Compound & Space group & Case & Theory & Calculated band gap Eg [eV] & lab value \\
\hline
Hg2AsI & #160 & - & PW91 & 0.0 & - \\
NaAgClBr & #160 & - & PBEsol & 2.1 & - \\
WMoTe4 & - & ultrathin sheet & r²SCAN & 1.1 & - \\
K3AgO2 & Pn-3m & at 4 GPa & r²SCAN & 0.5 & - \\
YLaAl2O6 & #164 & - & HSE06@PBE & 5.2 & - \\
Mo3ReS8 & #44 & +1% biaxial strain in the (010) plane & GFN1-xTB (tight binding) & 0.0 & - \\
TiO2 & #141 & on the lattice of HfO2 & HSE06 & 3.3 & unstrained TiO2 (phase not stated): band gap = 3.3 eV \\
Ge3Si & Cm & - & LDA & 0.3 & - \\
YInGa2O6 & #146 & on the lattice of ScInGa2O6 & LDA & 2.9 & - \\
Mg3SeTe2 & P3m1 & - & HSE06@PBE & 2.7 & - \\
HgClI & P-4m2 & - & PBEsol+D3 & 0.7 & - \\
SnPtS3Se & - & sheet & PBE & 1.2 & - \\
spinel MgGa2O4 & #227 & - & PBE0@PBE & 5.8 & - \\
zinc-blende GaN & #216 & -2.4% biaxial strain in the (110) plane & LDA & 1.9 & unstrained GaN (zincblende, F-43m): band gap = 3.3 eV (0 K, direct) \\
BiVSe4 & #8 & at 0.5 GPa & PBE+D3(BJ) & 0.0 & - \\
Ga2PAs & #156 & - & MS2 & 1.3 & Ga2PAs (alloy, F-43m): band gap = 2.0 eV (300 K) \\